Simulation summary

We ran r²SCAN+rVV10 on 3R-molybdenum sulfide selenide [R3m] and found that its phonon cut-off frequency ν_max is 443 cm^-1, its phonon band center is 249 cm^-1, its first-moment Debye temperature is 477 K, its width of the largest phonon bandgap is 43 cm^-1, its vibrational zero-point energy is 46.3 meV/atom and its constant-volume specific heat (Cv, 298 K) is 0.317 kJ/(kg K). We ran r²SCAN+U on orthorhombic VSmO3 and found that its phonon cut-off frequency ν_max is 702 cm^-1, its phonon band center is 341 cm^-1, its first-moment Debye temperature is 654 K, its width of the largest phonon bandgap is 90 cm^-1, its vibrational zero-point energy is 63.4 meV/atom and its constant-volume specific heat (Cv, 298 K) is 0.392 kJ/(kg K). We ran r²SCAN+rVV10 on CaSrSb [I4/mmm] and found that its phonon cut-off frequency ν_max is 235 cm^-1, its highest zone-centre LO frequency is 221 cm^-1, its phonon band center is 116 cm^-1, its first-moment Debye temperature is 222 K, its width of the largest phonon bandgap is 0 cm^-1 and its vibrational zero-point energy is 21.5 meV/atom. When Hf3Gd4O12 [P-1] is calculated with r2SCAN, the phonon cut-off frequency ν_max is 740 cm^-1, the phonon band center is 323 cm^-1, the first-moment Debye temperature is 621 K, the width of the largest phonon bandgap is 26 cm^-1, the vibrational zero-point energy is 60.2 meV/atom and the constant-volume specific heat (Cv, 298 K) is 0.278 kJ/(kg K). We ran r2SCAN on La2WO6 [Pmn21] and found that its phonon cut-off frequency ν_max is 915 cm^-1, its highest zone-centre LO frequency is 913 cm^-1, its phonon band center is 327 cm^-1, its first-moment Debye temperature is 628 K, its width of the largest phonon bandgap is 65 cm^-1 and its vibrational zero-point energy is 60.9 meV/atom. We ran r2SCAN on NbSrF6 [R-3m] and found that its phonon cut-off frequency ν_max is 631 cm^-1, its phonon band center is 224 cm^-1, its first-moment Debye temperature is 429 K, its width of the largest phonon bandgap is 20 cm^-1, its vibrational zero-point energy is 41.6 meV/atom and its constant-volume specific heat (Cv, 298 K) is 0.595 kJ/(kg K). We ran r2SCAN on niobium arsenide (NbAs) [P-6m2] and found that its phonon cut-off frequency ν_max is 286 cm^-1, its phonon band center is 205 cm^-1, its first-moment Debye temperature is 393 K, its width of the largest phonon bandgap is 0 cm^-1, its vibrational zero-point energy is 38.1 meV/atom and its constant-volume specific heat (Cv, 298 K) is 0.273 kJ/(kg K). Experiment gives NbAs (Weyl semimetal phase, I41md) a Debye temperature of 450 K (single crystal, calorimetric, thermal relaxation calorimetry). We ran r2SCAN on TiScSbO6 [P-31c] and found that its phonon cut-off frequency ν_max is 746 cm^-1, its highest zone-centre LO frequency is 746 cm^-1, its phonon band center is 390 cm^-1, its first-moment Debye temperature is 749 K, its width of the largest phonon bandgap is 11 cm^-1 and its vibrational zero-point energy is 72.6 meV/atom. When calcium hexaboride (CaB6) [Pm-3m] is calculated with r2SCAN (remark: may be too low, without LO-TO splitting), the phonon cut-off frequency ν_max is 1282 cm^-1. We ran r²SCAN+rVV10 on iron telluride (FeTe) [Cmme] and found that its phonon cut-off frequency ν_max is 254 cm^-1, its phonon band center is 146 cm^-1, its first-moment Debye temperature is 281 K, its width of the largest phonon bandgap is 6 cm^-1, its vibrational zero-point energy is 27.2 meV/atom and its constant-volume specific heat (Cv, 298 K) is 0.259 kJ/(kg K). When LaYO4 [Cm] is calculated with r2SCAN, the phonon cut-off frequency ν_max is 856 cm^-1, the highest zone-centre LO frequency is 856 cm^-1, the phonon band center is 312 cm^-1, the first-moment Debye temperature is 599 K, the width of the largest phonon bandgap is 292 cm^-1 and the vibrational zero-point energy is 58.0 meV/atom. We ran r2SCAN on PdSrP [P63/mmc] and found that its phonon cut-off frequency ν_max is 307 cm^-1, its phonon band center is 152 cm^-1, its first-moment Debye temperature is 292 K, its width of the largest phonon bandgap is 109 cm^-1, its vibrational zero-point energy is 28.3 meV/atom and its constant-volume specific heat (Cv, 298 K) is 0.314 kJ/(kg K). We ran r²SCAN+rVV10 on CsGdCdSe3 [Cmcm] and found that its phonon cut-off frequency ν_max is 216 cm^-1, its highest zone-centre LO frequency is 216 cm^-1, its phonon band center is 110 cm^-1, its first-moment Debye temperature is 211 K, its width of the largest phonon bandgap is 0 cm^-1 and its vibrational zero-point energy is 20.5 meV/atom. When CeOsSi [P4/nmm] is calculated with r2SCAN, the phonon cut-off frequency ν_max is 367 cm^-1, the phonon band center is 188 cm^-1, the first-moment Debye temperature is 360 K, the width of the largest phonon bandgap is 141 cm^-1, the vibrational zero-point energy is 34.9 meV/atom and the constant-volume specific heat (Cv, 298 K) is 0.191 kJ/(kg K). When La4N2Te2S [C2/m] is calculated with r²SCAN+rVV10, the phonon cut-off frequency ν_max is 575 cm^-1, the highest zone-centre LO frequency is 575 cm^-1, the phonon band center is 187 cm^-1, the first-moment Debye temperature is 359 K, the width of the largest phonon bandgap is 41 cm^-1 and the vibrational zero-point energy is 34.8 meV/atom. We ran r²SCAN+rVV10 on Ga2Se5 [I4/m] and found that its phonon cut-off frequency ν_max is 298 cm^-1, its phonon band center is 151 cm^-1, its first-moment Debye temperature is 289 K, its width of the largest phonon bandgap is 12 cm^-1, its vibrational zero-point energy is 28.1 meV/atom and its constant-volume specific heat (Cv, 298 K) is 0.310 kJ/(kg K). When K3GdV2O8 [P21/m] is calculated with r2SCAN, the phonon cut-off frequency ν_max is 939 cm^-1, the highest zone-centre LO frequency is 939 cm^-1, the phonon band center is 327 cm^-1, the first-moment Debye temperature is 627 K, the width of the largest phonon bandgap is 331 cm^-1 and the vibrational zero-point energy is 60.8 meV/atom. We ran r2SCAN on CuLuO3 [Pnma] and found that its phonon cut-off frequency ν_max is 675 cm^-1, its highest zone-centre LO frequency is 675 cm^-1, its phonon band center is 344 cm^-1, its first-moment Debye temperature is 660 K, its width of the largest phonon bandgap is 0 cm^-1 and its vibrational zero-point energy is 64.0 meV/atom. When D022 VPt3 [I4/mmm] is calculated with r2SCAN, the phonon cut-off frequency ν_max is 237 cm^-1, the phonon band center is 141 cm^-1, the first-moment Debye temperature is 271 K, the width of the largest phonon bandgap is 0 cm^-1, the vibrational zero-point energy is 26.2 meV/atom and the constant-volume specific heat (Cv, 298 K) is 0.150 kJ/(kg K). We ran r2SCAN on europium(II) borohydride (Eu(BH4)2) [Pbcn] and found that its phonon cut-off frequency ν_max is 2461 cm^-1 and its highest zone-centre LO frequency is 2461 cm^-1. We ran r²SCAN+rVV10 on Rb2OHBr [P21/m] and found that its phonon cut-off frequency ν_max is 3751 cm^-1, its phonon band center is 409 cm^-1, its first-moment Debye temperature is 785 K, its width of the largest phonon bandgap is 3165 cm^-1, its vibrational zero-point energy is 76.1 meV/atom and its constant-volume specific heat (Cv, 298 K) is 0.397 kJ/(kg K). When trirutile Al2TeO6 is calculated with r2SCAN, the phonon cut-off frequency ν_max is 861 cm^-1, the highest zone-centre LO frequency is 861 cm^-1, the phonon band center is 476 cm^-1, the first-moment Debye temperature is 913 K, the width of the largest phonon bandgap is 0 cm^-1 and the vibrational zero-point energy is 88.6 meV/atom. When NH4BeF3 [P21/c] is calculated with r²SCAN+rVV10 (remark: has imaginary modes), the phonon cut-off frequency ν_max is 3519 cm^-1 and the highest zone-centre LO frequency is 3519 cm^-1. When nickel gallium sulfide (NiGa2S4) [C2] is calculated with r2SCAN, the phonon cut-off frequency ν_max is 400 cm^-1, the highest zone-centre LO frequency is 400 cm^-1, the phonon band center is 227 cm^-1, the first-moment Debye temperature is 436 K, the width of the largest phonon bandgap is 27 cm^-1 and the vibrational zero-point energy is 42.2 meV/atom. When ordered Mg0.5Cd0.5Te [P3m1] is calculated with r²SCAN+rVV10, the phonon cut-off frequency ν_max is 277 cm^-1, the highest zone-centre LO frequency is 277 cm^-1, the phonon band center is 130 cm^-1, the first-moment Debye temperature is 249 K, the width of the largest phonon bandgap is 77 cm^-1 and the vibrational zero-point energy is 24.2 meV/atom. When FeGeO3 clinopyroxene [C2/c] is calculated with r²SCAN+U, the phonon cut-off frequency ν_max is 866 cm^-1, the highest zone-centre LO frequency is 849 cm^-1, the phonon band center is 379 cm^-1, the first-moment Debye temperature is 728 K, the width of the largest phonon bandgap is 114 cm^-1 and the vibrational zero-point energy is 70.5 meV/atom. When MgIr2O6 [P42/mnm] is calculated with r2SCAN (remark: may be too low, without LO-TO splitting), the phonon cut-off frequency ν_max is 747 cm^-1. We ran r2SCAN on Cu3AsSe4 [I-42m] and found that its phonon cut-off frequency ν_max is 231 cm^-1, its phonon band center is 142 cm^-1, its first-moment Debye temperature is 273 K, its width of the largest phonon bandgap is 0 cm^-1, its vibrational zero-point energy is 26.4 meV/atom and its constant-volume specific heat (Cv, 298 K) is 0.328 kJ/(kg K). Measurements on Cu3AsSe4 (I-42m) find a Debye temperature of 169 K (300 K). When CaB5O7F3 [Cmc21] is calculated with r2SCAN, the phonon cut-off frequency ν_max is 1514 cm^-1, the highest zone-centre LO frequency is 1500 cm^-1, the phonon band center is 625 cm^-1, the first-moment Debye temperature is 1199 K, the width of the largest phonon bandgap is 79 cm^-1 and the vibrational zero-point energy is 116.2 meV/atom. We ran r2SCAN on barium orthoborate (Ba3(BO3)2) [R-3c] and found that its phonon cut-off frequency ν_max is 1292 cm^-1 and its highest zone-centre LO frequency is 1292 cm^-1. When olivine-type MnCaSiO4 is calculated with r²SCAN+U, the phonon cut-off frequency ν_max is 1017 cm^-1, the highest zone-centre LO frequency is 1017 cm^-1, the phonon band center is 407 cm^-1, the first-moment Debye temperature is 781 K, the width of the largest phonon bandgap is 230 cm^-1 and the vibrational zero-point energy is 75.7 meV/atom. We ran r²SCAN+rVV10 on Ba2ZnAs2 [Ibam] and found that its phonon cut-off frequency ν_max is 206 cm^-1, its highest zone-centre LO frequency is 200 cm^-1, its phonon band center is 112 cm^-1, its first-moment Debye temperature is 215 K, its width of the largest phonon bandgap is 0 cm^-1 and its vibrational zero-point energy is 20.8 meV/atom.